{"formula": "Sc4Sb3Se", "sg": "Cmmm", "case": "neutral H interstitial, 32-atom cell", "xc": "HSE06 hybrid DFT", "average DOS within approximately ±0.4 eV of the Fermi level [states/eV per atom]": 0.230}
{"formula": "monoclinic CuZnGaSe3", "sg": "Cm", "case": "(010) surface, film thickness 5.9 Å", "xc": "HSE06 hybrid DFT", "E_surf [J/m²]": 0.38}
{"formula": "two-layer pseudowollastonite (CaSiO3)", "case": "silicon-site vanadium (site 1 of 2), sublattice concentration 1/6", "xc": "HSE06 hybrid DFT", "calculated maximum gap around the Fermi energy [eV]": 3.897, "calculated energy of the lowest unoccupied state relative to the highest occupied state [eV]": 3.897, "cell spin magnetic moment [μB]": 1, "highest spin magnetic moment among all atomic sites [μB]": 0.773}
{"formula": "PdAl", "sg": "P213", "case": "Ru substituting for Pd, 1 in 16", "xc": "HISS", "average DOS within approximately ±0.4 eV of the Fermi level [states/eV per atom]": 0.286}
{"formula": "trigonal Pb2SnS2Se", "sg": "P-3m1", "xc": "HSE06 hybrid DFT", "a-axis length [angstrom]": 4.231, "c [angstrom]": 10.37, "crystallographic density Dx [g/cm³]": 6.986, "avg. NN distance rNN [angstrom]": 2.971, "minimum atomic pair distance r_min [angstrom]": 2.931}
{"formula": "wolframite-type ScNbO4", "sg": "P2/c", "case": "Cu substituting for Nb, 1 in 4", "xc": "DD-r2SCANH+SOC", "calculated maximum gap around the Fermi energy [eV]": 3.240, "calculated energy of the lowest unoccupied state relative to the highest occupied state [eV]": 2.027, "measured": "undoped ScNbO4 (monoclinic wolframite-type, P2/c): band gap = 4.8 eV (powder, UV-vis diffuse reflectance)"}
{"formula": "tetragonal VHfTaC3", "sg": "I4mm", "case": "(100) surface, film thickness 9.4 Å", "xc": "HISS+SOC", "work function Φ [eV]": 3.87}
{"formula": "cubic Ca6HfS8", "sg": "Fm-3m", "case": "Va_Ca (q = 0) center, 30-atom cell, chemical potentials of the pure elements", "xc": "PET-OMat-S (machine-learned potential)", "E_f [eV]": 6.86}
{"formula": "tetragonal YRuSi", "sg": "P4/nmm", "case": "(100) surface, film thickness 18.7 Å", "xc": "DFT (PBEsol)", "work function Φ [eV]": 3.81}
{"formula": "rhombohedral ScCd3InO6", "sg": "R3m", "case": "Va_Sc (q = 0) center, 44-atom simulation cell", "xc": "TASK", "cell spin magnetic moment [μB]": 3, "highest spin magnetic moment among all atomic sites [μB]": 0.328}
{"formula": "orthorhombic Pd3B", "sg": "Pnma", "case": "Ag_Pd center (13-fold site), sublattice concentration 1/24", "xc": "r2SCAN meta-GGA", "a-axis length [angstrom]": 5.486, "lattice parameter b [angstrom]": 7.642, "c [angstrom]": 4.878, "average bond length at the dopant site (2 nearest neighbors) [angstrom]": 2.425, "volume change per atom [%]": 0.567}
{"formula": "tetragonal MgC2", "sg": "P42/mnm", "case": "Ru_Mg center, 12.5% Ru doping", "xc": "r2SCAN+rVV10", "calculated maximum gap around the Fermi energy [eV]": 1.740, "calculated energy of the lowest unoccupied state relative to the highest occupied state [eV]": 1.740}